Computed values

Within HSE06 hybrid DFT, Pd3In [Pm-3m] (-0.8% strain applied along the [110] axis) is found to have a computed energy gap of 0.00 eV.

magnesite (MgCO3) [R-3c] (-4.5% strain applied along the [1-100] axis) was studied in ωB97X, where its computed energy gap equals 12.54 eV.

Zr2GaN [R-3m] was studied in PBEsol+SOC, where its computed energy gap equals 0.00 eV.

CsRbTl2Hg2S4 [P2] ((001) plane strained biaxially by -0.5%) was studied in Hartree-Fock, where its computed energy gap equals 7.21 eV.

Within MN12-SX, AlNbO4 [C2/c] is found to have a computed energy gap of 4.79 eV.

Within DFT (PBEsol), In3SbS3 [Cm] is found to have a computed energy gap of 0.00 eV.

Within LDA (VWN), PdPtAuCu2 [Cm] is found to have a computed energy gap of 0.00 eV.

Within LAK, W2VSi6 [C222] is found to have a computed energy gap of 0.00 eV.

Ga2Al2AsSb3 [P3m1] was studied in r2SCAN+SOC, where its computed energy gap equals 0.00 eV.

CuAu-ordered CuGaSe2 was studied in GW (G₀W₀@r2SCAN), where its computed energy gap equals 0.51 eV. In experiments on CuGaSe2 (I-42d), the band gap is 1.7 eV (experimental value quoted from Samanta).

ilmenite-type ZnTiO3 [R-3] was studied in r2SCAN+rVV10, where its computed energy gap equals 3.47 eV. When it is measured, the band gap is 3.06 eV.

Within HISS, AlB2-type MnB2 (+3.38% shear deformation between [0001] and [11-20]) is found to have a computed energy gap of 0.00 eV. When unstrained MnB2 (P6/mmm) is measured, the band gap is 0 eV (a metal, no gap).

Within DD-RSH-CAM, CaMg2CdO4 [Cmmm] ((001) plane strained biaxially by +3%) is found to have a computed energy gap of 4.93 eV.

La3P2S [C2/m] was studied in BEEF-vdW, where its computed energy gap equals 0.00 eV.

HfTeS4 [C2/m] was studied in vdW-DF3-opt2, where its computed energy gap equals 0.96 eV.

NiAs-type NbS [P63/mmc] was studied in HSE06 hybrid DFT, where its computed energy gap equals 0.00 eV.

Within rSCAN, InAl2NP2 [P3m1] is found to have a computed energy gap of 0.39 eV.

Sr2IrH5 [I4mm] (+2.4% uniaxial strain along [001]) was studied in PBEsol+D3(BJ), where its computed energy gap equals 0.59 eV.

Within SCAN+rVV10, Ge2Bi2Te3Se3 [Cm] is found to have a computed energy gap of 0.29 eV.

Within optB86b-vdW, In2Ga6Se7S [P3m1] is found to have a computed energy gap of 0.68 eV.

MnGa2S4 [P-3m1] was studied in HSE06 hybrid DFT (remark: not the ground state; doubtful), where its computed energy gap equals 0.96 eV. As measured, MnGa2S4 (I-4) has a band gap of 3.47 eV (single crystal, in the basal plane, spectroscopic ellipsometry).

Within HSEsol, HgSbP [P3m1] is found to have a computed energy gap of 0.00 eV.

Within GW (G₀W₀@HSE06), Ga3PAsSb [Cm] (with the lattice vectors of Al3PAsSb) is found to have a computed energy gap of 1.43 eV.

Li3PSe4 [Pmn21] (at 6 GPa) was studied in GW (G₀W₀@HSE06), where its computed energy gap equals 3.62 eV.